Calculated properties

ZrIBr [P3̄m1, no. 164] | r2SCAN+rVV10 | atomic volume 27.8 A^3/atom
ZnZrN2 [P63/mmc] | PET-OMAD, quasi-harmonic to first order (on a structure that the potential relaxed and DFT didn't) | direction-averaged linear CTE at room temperature (MLIP) 3.4 10⁻⁶/K | mean αL (ML potential, 300–1000 K) 4.5 10⁻⁶/K | mean Grüneisen constant at room temperature using a machine-learned force field 0.71 | axial thermal expansivity along a at room temperature using a machine-learned force field 0.6 10⁻⁶/K | linear thermal expansion coefficient along the b axis at room temperature from a machine-learned potential 0.6 10⁻⁶/K | MLIP-predicted c-axis CTE at room temperature 8.8 10⁻⁶/K
TlNa₃Cl₄ [Pm3̄m, no. 221] | r2SCAN | magnetic moment 0.00 μB per atom
Hg₂SiTe₄ [I4̄, no. 82] | r2SCAN+rVV10 | D_calc 6.95 g/cm^3 | energy relative to competing phases -20 meV atom⁻¹ | atomisation energy per atom 2.48 eV per atom
Al₃Li₄Ge₃O₁₂Cl [P4̄3n, no. 218] | r2SCAN, of the electrons alone, at long wavelengths | refractive index 1.583 | optical anisotropy Δn 0.000
NaLi4 [I4/m] | r2SCAN | D_calc 0.69 g/cm^3 | atomisation energy per atom 1.45 eV per atom | DOS at EF 0.45 per eV per atom
GaLi₃F₆ [R3, no. 146] | PBEsol, of the electrons alone, at long wavelengths | refractive index 1.472 | optical anisotropy Δn 0.004
Li₄BN₅ [Cmmm, no. 65] | HSE06 | atomic volume 12.5 A^3/atom
Ta₂Hg₃O₂F₈ [P1, no. 1], gap: HSE06, wavelength: 589, thickness: 500 | r2SCAN with spin-orbit coupling, by independent particles and with the shift to HSE06's gap, at long wavelengths | long-wavelength refractive index (IPA + SOC) 2.12 | static birefringence Δn (IPA, with SOC) 0.832
BaTeO3 [P-1] | r2SCAN | atomic volume 19.0 A^3/atom [observed: BaTeO3 (P21/m): volume = 18.76 Å³/atom (diffraction)]
WTiK₂O₆ [R3m, no. 160] | r2SCAN with spin-orbit coupling | VBM spin splitting (r2SCAN) 0.000 meV | αR (VBM, r2SCAN) 0.02 eV Å | r2SCAN spin splitting at the conduction band minimum 54 meV | Rashba parameter at the conduction band minimum (r2SCAN) 0.14 eV Å | valley splitting at the valence band maximum (r2SCAN) 0.000 meV
β-Mg3As2 [P-3m1] | DD-r2SCANH with spin-orbit coupling | bandgap difference (lowest direct − fundamental, DD-r2SCANH) 0.27 eV
BiGeO2(AsO4) [P1] | r2SCAN | electron band mass 1.12 m_0
PbBrCl [P2₁/m, no. 11] | r2SCAN | E_form -1.23 eV per atom
ZrYN₂ [R3̄m, no. 166] | r2SCAN | spectral width of the transparent region above the lowest plasmon frequency 0.46 eV | width of the hyperbolic energy window 0.00 eV | chroma C* 76 | CIELAB lightness 77 | a* 21 | b* 73
Cd₆Cs₂As₅ [I4/mmm, no. 139] | r2SCAN | D_calc 5.82 g/cm^3 | energy relative to competing phases 29 meV atom⁻¹ | atomisation energy per atom 2.07 eV per atom | DOS at EF 0.33 per eV per atom
ordered Mg₀.₂₅Cd₀.₇₅Se [I4̄2m, no. 121] | rev-vdW-DF2 | E_form -0.75 eV per atom
Ta₂N [P3̄m1, no. 164] | r2SCAN, for the best-conducting or the mean polarisation | lowest plasmon excitation energy (polarization-averaged or polarized along the best-conducting direction) 22.87 eV
Ca3Au5P4 [R-3m] | r2SCAN+rVV10, for the best-conducting or the mean polarisation | lowest plasmon excitation energy (polarization-averaged or polarized along the best-conducting direction) 13.61 eV
TlNp2S6 [Immm] | r2SCAN | E_form -1.37 eV per atom
Bi2Al4O9 [Pbam] | HSE06 | calculated electronic band gap 4.07 eV
ZnK₂O₂ [Ibam, no. 72] | r2SCAN | magnetic moment 0.00 μB per atom
Sn₂Ag₂Sr [I4/mmm, no. 139] | r2SCAN+rVV10, from the optical spectrum | intraband plasma frequency 5.46 eV
TiLi₄GeO₆ [C2/m, no. 12] | HSE06 | calculated electronic band gap 4.91 eV
CuZrSi [P4/nmm, no. 129] | r2SCAN | D_calc 6.50 g/cm^3 | energy relative to competing phases -33 meV atom⁻¹ | atomisation energy per atom 5.46 eV per atom | DOS at EF 0.36 per eV per atom
Pd₆BTe₂ [P6̄2m, no. 189] | PBE | E_form -0.21 eV per atom
TiGeO₃ [R3̄, no. 148] | r2SCAN | lowest hole effective mass in any crystal direction 0.54 m_0 | mh* along the heaviest direction 0.88 m_0 | separation ΔE between the top valence band and the next lower band at the hole band edge 2.25 eV | minimum CB to CB+1 separation ΔE_min around the CBM 0.09 eV | smallest energy separation to the next band among states near the valence band maximum 1.95 eV
PtK₂P [Cmcm, no. 63] | r2SCAN+rVV10 | magnetic moment 0.12 μB per atom
Ni₂CaAs₂ [I4/mmm, no. 139] | r2SCAN | transport spin polarisation Pt (negative for minority spin) 0.0 % | minimum directional plasma frequency 4.34 eV | maximum plasma frequency over all directions 5.75 eV | bulk resistivity times mean free path, ρ0λ 12.2 10⁻¹⁶ Ω m² | best-axis ρλ product 9.5 10⁻¹⁶ Ω m² | resistivity times electron mean free path along the axis where the product is largest 14.3 10⁻¹⁶ Ω m²
WNa₂Se₄ [Pnma, no. 62] | r2SCAN+rVV10 | calculated electronic band gap 1.59 eV
PtCuIn3Sn [R3m] | r2SCAN+rVV10 | D_calc 9.48 g/cm^3 | energy relative to competing phases 4 meV atom⁻¹ | atomisation energy per atom 3.92 eV per atom | DOS at EF 0.34 per eV per atom
SbF₃ [Cmcm, no. 63] | HSE06+D3 | calculated minimum direct energy gap 4.99 eV | D_calc 4.96 g/cm^3 | energy relative to competing phases 112 meV atom⁻¹ [observed: SbF3 (orthorhombic, Ama2): density = 4.38 g/cm³ (298 K)]